Simulation summary

At the r2SCAN meta-GGA level, Sr-gehlenite (Sr2Al2SiO7) [No. 35] shows a ΔH_f of -3.31 eV atom⁻¹. Experimentally, Sr2Al2SiO7 (P-421m) has a formation enthalpy of -941.83 kcal/mol (298 K).
At the r2SCAN meta-GGA level, CaP2 [No. 98] shows a ΔH_f of -0.69 eV atom⁻¹.
At the the Bethe-Salpeter equation (on r²SCAN's bands, from G0W0's gap) level, Sm(OH)2Cl [No. 62] (remark: 4f levels left out) shows a calculated first bright exciton energy (based on the G0W0 gap) of 7.44 eV.
At the r²SCAN, from the Fermi surface level, Zr2Si [No. 140] shows a direction-averaged plasma frequency of 3.52 eV.
At the r2SCAN meta-GGA level, Cd2BeTe3 [No. 36] shows a magnetic moment of 0.00 Bohr magnetons per atom.
At the r2SCAN meta-GGA level, a (2 1 0)-oriented BaRhCd surface [No. 62] shows an E_surf of 0.62 J/m^2.
At the r²SCAN+rVV10 level, ZnMnGa4Se8 [No. 81] shows a bulk modulus B_0 of 45 GPa.
At the r²SCAN+rVV10 level, a (0001)-oriented TlScMo2O8 surface [No. 164] shows an E_surf of 0.31 J/m^2.
At the r2SCAN meta-GGA level, a (10-14)-oriented Gd2PtAl6Si4 surface [No. 166] shows an E_surf of 1.16 J/m^2.
According to r2SCAN meta-GGA, CdAlON [No. 29] has an e-ph coupling parameter for 0.05 excess electrons per atom using the r²SCAN functional of 0.374, an ω_log (r2SCAN, electron doping of 0.05 e/atom) of 19.8 meV, a T_c (anisotropic, r2SCAN, 0.05 e⁻/atom doping) of 0.6 K and a T_c at 0.05 e/atom electron doping (r2SCAN) of 0.5 K.
According to r2SCAN meta-GGA, NbCo2B [No. 14] has an average interband ε_2 from 800 to 2500 nm of 40.5, a volume-normalized absorption cross-section of a small spherical particle in water, averaged over λ = 700–1350 nm of 3.06 μm² per μm³ and a volume-normalized absorption cross-section of a small spherical particle in water, averaged over λ = 400–700 nm of 8.9 μm² per μm³.
According to r2SCAN meta-GGA, Mn2FeAl3 [No. 12] has a ρ of 5.03 g/cm3, an E_hull (compound itself excluded from the hull) of 7 meV/atom, an E_coh per atom of 3.95 eV atom⁻¹ and a N(E_F) of 0.57 per eV per atom.
According to r2SCAN meta-GGA, a (2 1 1)-oriented Fe2NiB surface [No. 82] has an E_surf of 2.61 J/m^2.
At the r²SCAN+rVV10 level, CsErCdTe3 [No. 63] shows a ΔH_f of -1.29 eV atom⁻¹.
At the r²SCAN+rVV10 level, Ba5Bi2O2 [No. 123] shows a ρ of 6.19 g/cm3, an E_hull (compound itself excluded from the hull) of 42 meV/atom and an E_coh per atom of 4.37 eV atom⁻¹.
According to r2SCAN meta-GGA, CaIr2Ga2 [No. 70] has a G of 37 GPa and a Young's modulus (Y) of 100 GPa.
At the r²SCAN+rVV10 level, the (114) surface of Hg2SnGeAs4 [I-4] (remark: perhaps lowered by a distortion) shows an E_surf of 0.66 J/m^2.
At the r2SCAN meta-GGA level, Cu2CdSiSe4 [I-42m] shows a magnetic moment of 0.00 Bohr magnetons per atom.
According to r²SCANh, hexagonal Al4SiC4 has a volume of 11.1 Å3/atom. As measured, Al4SiC4 (P63mc) has a volume of 11.20 Å³/atom (298 K, diffraction).
At the DFT-LDA level, NaCu2Te2 [No. 164] shows a magnetic moment of 0.00 Bohr magnetons per atom.
At the r2SCAN meta-GGA level, MoCr5 [Cmmm] shows a magnetic moment of 0.02 Bohr magnetons per atom.
At the r2SCAN meta-GGA level, ErCu2Ga2 [No. 129] shows a r2SCAN resistivity of a square wire of width 8 nm at 300 K, including any spin-orbit correction of 25.1 micro-ohm cm, a τ_Drude (300 K, r2SCAN, SOC-corrected where applicable) of 8.2 fs, a phonon-limited resistivity at 77 K from the Ziman formula (r2SCAN, including any spin-orbit correction) of 2.96 micro-ohm cm, a ħω_p (r2SCAN, incl. any SOC correction) of 6.27 eV, a phonon-limited TCR at 300 K of 0.349 % per K and a r2SCAN electrical resistivity anisotropy ratio (max/min, including any SOC correction) of 1.09.
At the r2SCAN meta-GGA level, La4IrAl [No. 216] (remark: the magnetic order is undecided) shows a magnetic moment of 0.07 Bohr magnetons per atom.
According to r2SCAN meta-GGA, MnP-type PtGe has a second-highest principal plasma energy divided by the highest of 0.88, a solar absorptance α_s (flat surface) of 46 %, a light transmittance τ_v of a layer of thickness 10 nm under daylight illumination of 21 %, a negative of the ratio of the real to the imaginary part of the permittivity at 633 nm of 0.00, a R(633 nm) of 48 % and a reflectance contrast between polarisations at 633 nm of 5 points.